Calculations on rhombohedral Pd2In (R3m) with r2SCAN yield an electronic density of states near the Fermi level (within about 0.2 eV) of 0.463 states/eV per atom, a direction-averaged ω_p of 6.128 eV, an intraband plasma energy for polarisation parallel to the basal plane of 6.179 eV, a free-carrier plasma energy in the c direction of 6.025 eV, a ρ × λ (directional average) of 10.37 10⁻¹⁶ Ω m² and a (ρλ)_ab of 9.680 10⁻¹⁶ Ω m².
Calculations on L12 TiCo3 ((110) plane strained biaxially by +2.4%) with BLYP+SOC yield a computed band gap E_g of 0.00 eV.
Calculations on hexagonal MgHf4InN2 (P-6m2) (cell parameters taken from MgTi4InN2) with MS-B86bl yield an electronic density of states near the Fermi level (within about 0.2 eV) of 0.369 states/eV per atom.
With rVV10, we obtain for rhombohedral Ti3S3Se2Te (R3) (remark: without LO-TO splitting) a highest phonon wavenumber at q = 0 (without LO–TO splitting) of 338 cm-1.
Calculations on monoclinic H2SO4 (sulfuric acid) (C2/c) (P = 3 GPa) with LDA yield an average volume per atom of 8.8 Å^3/atom. Experimentally, H2SO4 (C2/c) at ambient pressure has a volume of 11.15 Å³/atom (diffraction).
Calculations on VNO2F6 (Cmmm) with PET-OMat-S+D3(BJ) (machine-learned potential) yield an average volume per atom of 13.3 Å^3/atom.
Calculations on trigonal LaScCu2O4 (P-3m1) with PBEsol (remark: doubtful) yield an orientationally averaged effective hole mass (harmonic average) of 1.481 m0.
With r2SCAN+SOC, we obtain for tetragonal Zr4TiZn (P4/mmm) an average volume per atom of 20.7 Å^3/atom.
Calculations on Ba2Zn2SiGe (P-6m2) (on the lattice of Ba2Zn2SiSn) with LAK yield an electronic density of states near the Fermi level (within about 0.2 eV) of 0.147 states/eV per atom.
Calculations on cubic CuNiH3 (Pm-3m) with MS1 yield a ΔE_f of 0.25 eV atom⁻¹.
With PBEsol, we obtain for half-Heusler NaMgP an average volume per atom of 21.0 Å^3/atom.
With WC, we obtain for chalcopyrite copper indium sulfide an average volume per atom of 21.1 Å^3/atom. When it is measured, the volume is 21.22 Å³/atom (diffraction).
With HSE06, we obtain for trigonal ordered ZnSe0.25Te0.75 (P3m1) an electron effective mass of 0.15 m0.
With r2SCAN, we obtain for monoclinic Mg2V2O7 (magnesium pyrovanadate) (C2/m) ((100) plane strained biaxially by -1.5%) a strain energy of 2.897 meV atom⁻¹ and a half-trace of the in-plane stress tensor (compression negative) of -2.561 GPa.
With r2SCAN, we obtain for tetragonal Nb4CN (I-4m2) a ΔE_f of -0.70 eV atom⁻¹.
Calculations on Cu3Au-type TiIr3 ((001) plane strained biaxially by +2%) with rev-vdW-DF2 yield an electronic density of states near the Fermi level (within about 0.2 eV) of 0.682 states/eV per atom, a mean Fermi speed of 4.916 10⁵ m/s, a strain energy of 15.76 meV atom⁻¹ and a half-trace of the in-plane stress tensor (compression negative) of 8.769 GPa.